DFT results

compound	space group	system	theory	remark	result	measured
Pd₃AgTa₆	Amm2	-	r²SCAN	doubtful: two programs disagree under PBEsol	c 15.54 angstrom	-
CuLaO₃	R3̄c	-	r²SCAN	-	DOS near EF (about ±0.2 eV) 0.256 states/eV per atom	-
BeAg2TiSe4	I-4	at 3 GPa	HSE06	-	calculated Eg^dir 2.345 eV	-
InGa5Sb6	P31m	-	LAK	doubtful: it includes the strain energy of another functional's geometry	formation energy -0.26 eV/atom	-
Al₄BNSb₄	R3m	-	r²SCAN	-	calculated Eg 0.00 eV	-
LaAuGa6	P4/mmm	at 5 GPa	TM	-	DOS near EF (about ±0.2 eV) 0.241 states/eV per atom	-
InCuAgHf	F4̄3m	-	PBEsol	-	calculated Eg 0.00 eV	-
MoWV₂Ta₂	P4mm	-	HSE06	-	lowest optical phonon frequency at Γ (imaginary shown as negative) -59.30 cm⁻¹	-
InBiZnS₄	Imma	-	PBEsol	doubtful	static k value 19.0	-
rutile GeO₂	P4₂/mnm	-	r²SCAN	-	static k value 12.9	static permittivity 14.5 (single crystal, in the basal plane, infrared reflectance)
PbMg₂S₃	P3̄m1	-	PBEsol	-	incompressibility 71 GPa	-
PdNbHf	P4/nmm	lattice parameters set to HfNbAg values	SCAN	-	DOS near EF (about ±0.2 eV) 0.776 states/eV per atom	-
Al₄N₃P	P4̄3m	(001)-plane biaxial strain: +0.75%	r²SCAN	-	atomic volume 12.7 Å³/atom	-
B32 AlLi	-	(110)-plane biaxial strain: +2.25%	LDA	-	DOS near EF (about ±0.2 eV) 0.201 states/eV per atom; average vF 5.547 10⁵ m/s	-
NiPSe₃	C2/m	(001)-plane biaxial strain: +3.6%, cell clamped out of plane	r²SCAN	not the ground state	total magnetic moment per atom 0.40 Bohr magnetons per atom	-
B₃N₂As	P3m1	P = 2 GPa	r²SCAN	-	DOS near EF (about ±0.2 eV) 0.073 states/eV per atom; direction-averaged Drude plasma frequency 3.026 eV; ħω_p,ab 3.308 eV; c-axis Drude plasma frequency 2.363 eV; orientation-averaged ρλ product 34.56 10⁻¹⁶ Ω m²; resistivity–mean free path product in the basal plane 29.68 10⁻¹⁶ Ω m²	-
Sc2HfRu2	P-3m1	-	PBEsol+DMFT	-	largest long-lived d-shell local moment in the paramagnetic state 0.029 μB; max. instantaneous d moment 1.435 μB; quasiparticle mass enhancement 1.031	-
InBiSb₂Se₆	R3m	-	r²SCAN+D3(BJ)	-	atomic volume 27.1 Å³/atom	-
HgZnGe₂O₆	R3	-	r²SCAN	-	me* 0.19 mₑ	-
SnSbAsO6	P312	-	MACE-MPA-0 (machine-learned potential)	-	atomic volume 13.9 Å³/atom	-
Cd₄K₂RbCsAs₄	C2/m	ε_[001] = +1.2%, uniaxial	MACE-MPA-0 (machine-learned potential)	-	lowest optical phonon frequency at Γ (imaginary shown as negative) 34.86 cm⁻¹	-
SiSn	R-3m	+1% uniaxial strain along [0001], other dimensions held	HSE06	-	calculated Eg 0.00 eV	-
TiSi3C4	P-4m2	-	PBEsol	-	incompressibility 205 GPa	-
LuK₃Br₆	C2/m	lattice parameters set to K₃LaBr₆ values	HSE06+BSE	doubtful	binding energy of the lowest zero-momentum exciton 1.287 eV; lowest optically allowed excitonic transition energy 4.377 eV; BSE refractive index at 589 nm 1.857	-